Calculated properties

LuRbOS (#160), (11-20) surface, t_film = 3.7 Å by PBE -> calculated VBM–CBM gap 2.79 eV
YAlGe (Cmcm) by PBEsol -> volume per atom 19.8 Å³ per atom; vs observed: volume 20.31 Å³/atom (diffraction)
Hg₂CdS₃ (#156), (11-20) surface, t_film = 6.3 Å by PBE -> average nearest-neighbor distance 2.520 Å, extent of the slab's atomic coordinates along the surface normal 4.533 Å, smallest interatomic separation 2.489 Å
L12 Pt₃Zn (#221), (111) surface, t_film = 6.8 Å by RPBE -> electronic density of states near the Fermi level (within about 0.2 eV) 0.991 states/eV per atom
SnSi₅C₆ (#156), P substitutional on C (P_C) (site 1 of 6), site fraction 1/18 by PBE -> unit cell dimension a 3.207 Å, unit-cell parameter c 15.86 Å, average distance from the dopant site to its 4 nearest neighbors 2.210 Å, relative change in volume per atom 3.044 %
AgAl3 (C2/m), (001) surface, 9.9 Å film by MACE-MPA-0 (machine-learned potential) -> surface energy γ 0.71 J/m²
AlGaIn₂O₆ (#146) by PBEsol -> unit cell dimension a 5.209 Å, unit-cell parameter c 13.59 Å
RhSi (#14), (010) surface, t_film = 9.2 Å by PW91 (remark: doubtful: it includes the strain energy of another functional's geometry) -> surface energy γ 1.67 J/m²
SnGe₂SeTe₂ (#156) by PBE (remark: without LO-TO splitting) -> top zone-centre optical mode 171 cm-1
Mo3SSe4Te (Cm), sheet, 1 layer by PET-OMat-S+D3(BJ) (machine-learned potential) -> E_form -0.55 eV atom⁻¹
CdSe, film with its surfaces parallel to the (10-10) planes, roughly 11 angstroms thick by PBEsol -> CBM depth below vacuum 4.44 eV
Laves phase Bi₂Rb by revPBE+D3(BJ) (remark: doubtful) -> electronic density of states near the Fermi level (within about 0.4 eV) 0.420 states/eV per atom
WRuP2 (Pmn21), Zr substituting for W, 25% Zr by revPBE -> electronic density of states near the Fermi level (within about 0.4 eV) 0.586 states/eV per atom
η-Ru₂Zr₄N, neutral Zr vacancy (V_Zr) (6-fold site), 28 atoms/cell by PW91 -> calculated E_LUMO − E_HOMO 0.000 eV
fcc Co, (111) surface, t_film = 8.0 Å by LDA -> magnetization M 1.62 μB per atom
CuTe2Cl (P21/c), sheet, 2 layers by LDA -> CBM depth below vacuum 4.67 eV